Simulation summary

tetragonal Mg₂RuO₄ (P4₁22) was studied in r²SCAN (remark: without LO-TO splitting), where its highest zone-center phonon frequency equals 697 cm⁻¹.
Within r²SCAN, cubic Sc₄Ir₇Si₆ (Im-3m) (remark: without LO-TO splitting) is found to have a highest zone-center phonon frequency of 399 cm⁻¹.
InGaTeSe (P3m1) was studied in r²SCAN+rVV10 (remark: without LO-TO splitting), where its highest zone-center phonon frequency equals 252 cm⁻¹.
Sc(H2PO4)3 (R3c) was studied in r²SCAN (remark: without LO-TO splitting), where its highest zone-center phonon frequency equals 3495 cm⁻¹.
Within r²SCAN, Pb3O(OH)2I2 (C2/m) (remark: without LO-TO splitting) is found to have a highest zone-center phonon frequency of 3778 cm⁻¹.
6H-BaTcO₃ (P6₃/mmc) was studied in r²SCAN (remark: without LO-TO splitting), where its highest zone-center phonon frequency equals 739 cm⁻¹.
Within r²SCAN, BiAlO3 (Pnma) (remark: has imaginary modes; without LO-TO splitting) is found to have a highest zone-center phonon frequency of 715 cm⁻¹.
Within r²SCAN+rVV10, trigonal Cs₃Ca₂MgCl₉ (P-3m1) (remark: without LO-TO splitting) is found to have a highest zone-center phonon frequency of 313 cm⁻¹.
Within r²SCAN, tetragonal BaCu₄TiO(PO₄)₄ (P42₁2) (remark: without LO-TO splitting) is found to have a highest zone-center phonon frequency of 1158 cm⁻¹.
tetragonal BaLaFeO₄ (I4mm) was studied in r²SCAN+U (remark: has imaginary modes; without LO-TO splitting), where its highest zone-center phonon frequency equals 564 cm⁻¹.
In experiments on CaSO4 (Cmcm), the highest zone-centre phonon is 1160 cm⁻¹ (Raman). anhydrite III (calcium sulfate) (P6₂22) was studied in r²SCAN (remark: without LO-TO splitting), where its highest zone-center phonon frequency equals 1173 cm⁻¹.
rhombohedral Y₄Rh₉Si₅ (R-3m) was studied in r²SCAN (remark: has imaginary modes; without LO-TO splitting), where its highest zone-center phonon frequency equals 459 cm⁻¹.
hexagonal SrAu₅ (P6/mmm) was studied in r²SCAN (remark: without LO-TO splitting), where its highest zone-center phonon frequency equals 171 cm⁻¹.
Within r²SCAN+rVV10, orthorhombic Ba₂ZnSe₃ (Pnma) (remark: without LO-TO splitting) is found to have a highest zone-center phonon frequency of 225 cm⁻¹.
monoclinic C₆H₆N₂O₈U (Pc) was studied in r²SCAN+rVV10 (remark: without LO-TO splitting), where its highest zone-center phonon frequency equals 3516 cm⁻¹.
orthorhombic TiRu₇O₁₆ (Immm) was studied in r²SCAN (remark: without LO-TO splitting), where its highest zone-center phonon frequency equals 729 cm⁻¹.
monoclinic Sb₂Te₅ (C2/m) was studied in r²SCAN+rVV10 (remark: without LO-TO splitting), where its highest zone-center phonon frequency equals 185 cm⁻¹.
double perovskite Sr₂DyRuO₆ was studied in r²SCAN (remark: without LO-TO splitting), where its highest zone-center phonon frequency equals 763 cm⁻¹.
AuN2Te (P-1) was studied in r²SCAN+rVV10 (remark: has imaginary modes; without LO-TO splitting), where its highest zone-center phonon frequency equals 2396 cm⁻¹.
Mn2VSe4 (C2/m) was studied in r²SCAN (remark: without LO-TO splitting), where its highest zone-center phonon frequency equals 242 cm⁻¹.
Within r²SCAN, cubic AuAsF₆ (Ia-3) (remark: has imaginary modes; without LO-TO splitting) is found to have a highest zone-center phonon frequency of 663 cm⁻¹.
monoclinic Y₂CrO₆ (C2/c) was studied in r²SCAN (remark: without LO-TO splitting), where its highest zone-center phonon frequency equals 978 cm⁻¹.
monoclinic AuCr(SO₄)₂ (C2/m) was studied in r²SCAN+U (remark: has imaginary modes; without LO-TO splitting), where its highest zone-center phonon frequency equals 1226 cm⁻¹.
BaSrAg2S2F2 (P4mm) was studied in r²SCAN (remark: without LO-TO splitting), where its highest zone-center phonon frequency equals 305 cm⁻¹.